copper nickel telluride CuNiTe2 [P-3m1], (10-10) surface plane, 10.8 Å slab / DFT (PBE) / surface formation energy: 0.39 J/m^2
intermetallic AgIn3 [P63/mmc], Ni(Ag) center, 1 out of 6 / DFT (PBE) / density of states within about 0.4 eV of the Fermi energy: 0.431 states/eV per atom
ScAuGe [P63mc], (11-20) surface, 4.4 Å film / SevenNet-0 (machine-learned potential) / surface formation energy: 1.00 J/m^2
ε-InSe [P-6m2], sheet, 2 layers / PBE+D3(BJ) / E_vac − E_CBM: 4.61 eV [observed: InSe (layered, R3m): electron affinity 4.45 eV (few layers)]
Cd2HgS2Se [P3m1], (11-20) surface, 4.3 Å film / DFT (PBE) / surface formation energy: 0.20 J/m^2
Co [Fm-3m], (111) surface, 6.0 Å film / DFT (PBEsol) / net magnetic moment μ: 1.73 μ_B/atom
(100)-oriented intermetallic TiCu surface [Pnma], 5.2 Å slab / DFT (PBE) / work function: 3.52 eV
(001)-oriented intermetallic Ti3CuAl2 surface [P2/m], 13.6 Å slab / DFT (PBEsol) (remark: doubtful: it includes the strain energy of another functional's geometry) / surface formation energy: 2.04 J/m^2
magnesium lanthanum tantalum oxide Mg2LaTaO6 [R-3] / DFT (PBEsol) / B0: 157 GPa
Y2Sc3N5 [C2/m], neutral N-on-Sc antisite (site 2 of 2), 30-atom cell / DFT (PBE) / calculated widest gap in the density of states around EF: 0.390 eV / calculated energy gap between occupied and unoccupied states: 0.390 eV
SnGeSiN4 [Pm] / HSE06 hybrid DFT / calculated widest gap in the density of states around EF: 2.808 eV / calculated energy gap between occupied and unoccupied states: 2.808 eV
ordered BiSbSe1.5Te1.5 [Cm], nanosheet, 1 layer thick / PBE+D3 (remark: doubtful) / E_vac − E_CBM: 4.55 eV
alpha-quartz GeO2 [P3221], Al(Ge) center, 16.7% Al doping / DFT-LDA / calculated widest gap in the density of states around EF: 3.198 eV / calculated energy gap between occupied and unoccupied states: 0.034 eV [observed: undoped GeO2 (hexagonal, quartz type, P3121): band gap 6.6 eV]
ordered PdSi0.25Ge0.75 [Pm] / MACE-MPA-0 (machine-learned potential) / isotropic aggregate VS: 2.238 km/s / Debye temperature (elastic): 296.7 K
(110)-oriented intermetallic Fe2CoNi surface [P4/mmm], 6.0 Å slab / DFT-LDA / work function: 5.26 eV
ordered Al0.25In0.25Ga0.5P0.75As0.25 [Pm] / DFT (PBEsol) / density: 4.223 g/cm^3 / mean NN distance: 2.391 Å / a-axis lattice constant: 6.873 Å / length of lattice vector b: 3.965 Å / c lattice constant: 6.884 Å / conventional unit cell angle β: 109.7 deg